Calculated properties

## vanadium dichloride (space group C2/m, No. 12), +1.5% shear strain between [010] and [001]
r2SCAN+D3(BJ)-ATM results
net magnetic moment μ: 0.00 μB per atom

## BaMn₂Sb₂ (space group I4/mmm, No. 139), +1% uniaxial strain along [100]
vdW-DF-C09 results
remark: not the ground state
electronic DOS in a window of about ±0.2 eV centered on the Fermi energy: 0.850 states/eV per atom
spin polarization near EF: -41.93 %
maximum spin magnetic moment on a single atom: 3.429 Bohr magnetons
experimental value: BaMn2Sb2 (I4/mmm): ordered moment = 3.83 μB (for Mn, at 6 K, by neutron diffraction, on a single crystal)

## GaPOS3 (space group P1)
vdW-DF results
remark: doubtful
hole effective mass (harmonic mean over directions): 1.205 m₀

## Cu₂ZrS₃ (space group C2/m, No. 12)
PET-OMAD-S+D3(BJ) (machine-learned potential) results
VRH shear modulus G: 28.15 GPa
modulus of elasticity (Hill average): 74.41 GPa
ν (Hill average): 0.322
polycrystalline P-wave velocity: 4.575 km/s
polycrystalline transverse sound velocity: 2.345 km/s
Debye temperature from elastic constants: 304.1 K

## V₃W₅ (space group Im3̄m, No. 229)
LDA results
volume per atom: 14.3 Å³/atom

## LaYSc₂Au₄Ga₄ (space group C2/m, No. 12)
GGA-PBEsol results
volume per atom: 19.8 Å³/atom

## tiemannite (mercuric selenide), -0.5% uniaxial strain along [111]
r²SCAN results
volume per atom: 29.5 Å³/atom
experimental value: unstrained HgSe (F-43m): volume = 28.15 Å³/atom (diffraction)

## GaAlAsBi (space group Pmc21)
PBEsol+SOC results
calculated band-gap energy: 0.00 eV

## barium hexafluorotitanate (space group Fm3̄m, No. 225)
GGA-PBEsol results
remark: doubtful
me*: 4.80 m₀

## Ba₃FeNb₂O₉ (space group P3̄m1, No. 164)
GGA-PBEsol results
elastic stiffness c13: 95.14 GPa
elastic stiffness c33: 277.6 GPa
elastic stiffness c44: 74.28 GPa
maximum spin magnetic moment on a single atom: 3.588 Bohr magnetons
ν (Hill average): 0.279
polycrystalline P-wave velocity: 6.310 km/s

## Na₃In₃SeS₅ (space group P31m, No. 157)
GW (G0W0@HSE06) results
calculated band-gap energy: 3.23 eV

## K4Br3Cl (space group Imm2)
r²SCAN results
volume per atom: 43.3 Å³/atom

## MgCu₂GeTe₄ (space group I4̄2m, No. 121), at 2 GPa
HSE06 results
calculated lowest direct bandgap: 1.095 eV

## Rb2SnBr6 (space group I4/m)
PET-OMat-S (machine-learned potential) results
ΔEf: -1.36 eV atom⁻¹

## Ca₃Mg₃N₄ (space group C2, No. 5)
r²SCAN results
largest normal-mode wavenumber at the simulation cell's Brillouin-zone center: 517.2 cm-1

## copper(II) telluride (space group P4₂/mnm, No. 136)
SevenNet-0 (machine-learned potential) results
volume per atom: 25.5 Å³/atom
experimental value: CuTe (Pmmn): volume = 22.45 Å³/atom (diffraction)